- cubic cupric chromite: DFT (PBEsol) calculated density 5.491 g cm⁻³, mean NN distance 1.959 Å, a 8.243 Å, mean distance between the copper site and the 4 closest atoms 1.976 Å [expt.: a = 8.35 Å (spinel); CuCr2O4 (phase not stated): density 5.4 g/cm³ (tetragonal)]
- In2GaAlSe6 in P-6m2: DFT (PBEsol) calculated density 5.472 g cm⁻³, mean NN distance 2.565 Å, a 4.170 Å, unit-cell parameter c 16.12 Å, mean radius of the first coordination shell around the selenium site 2.602 Å
- CoPtO2 in R-3m: DFT (PBEsol) calculated density 11.76 g cm⁻³, mean NN distance 1.913 Å, a 2.808 Å, unit-cell parameter c 17.74 Å, mean distance between the platinum site and the 2 closest atoms 1.991 Å [expt.: a = 2.823, c = 17.808 Å (delafossite, hexagonal setting, powder XRD)]
- Al2Ni3Mn in I4/mmm, I4/mmm configuration, 67% heteroatomic pairs: DFT (PBEsol) calculated density 6.753 g cm⁻³, mean NN distance 2.469 Å, a 4.042 Å, unit-cell parameter c 17.16 Å
- Zr2Si4CGe5 in P3m1: DFT (PBE) calculated density 4.930 g cm⁻³, mean NN distance 2.347 Å, a 3.296 Å, unit-cell parameter c 23.99 Å, mean distance between the zirconium site and the 4 closest atoms 2.831 Å
- body-centered cubic gold: DFT (PBE) calculated density 17.95 g cm⁻³, mean NN distance 2.871 Å, a 3.316 Å, shortest Au–X distance (X any atom) 2.871 Å [expt.: Au (fc cubic, Fm-3m): density 19.3 g/cm³ (293 K)]
- NbZrHfN3 in Imm2: DFT (PBEsol) calculated density 9.988 g cm⁻³, mean NN distance 2.213 Å, a 3.163 Å, unit cell dimension b 4.461 Å, unit-cell parameter c 9.536 Å, mean distance between the zirconium site and the 6 closest atoms 2.256 Å
- strontium zinc tungstate in Fm-3m: r2SCAN meta-GGA calculated density 6.846 g cm⁻³, mean NN distance 2.112 Å, a 7.963 Å, mean distance between the zinc site and the 6 closest atoms 2.063 Å [expt.: a = 7.956 Å (diffraction)]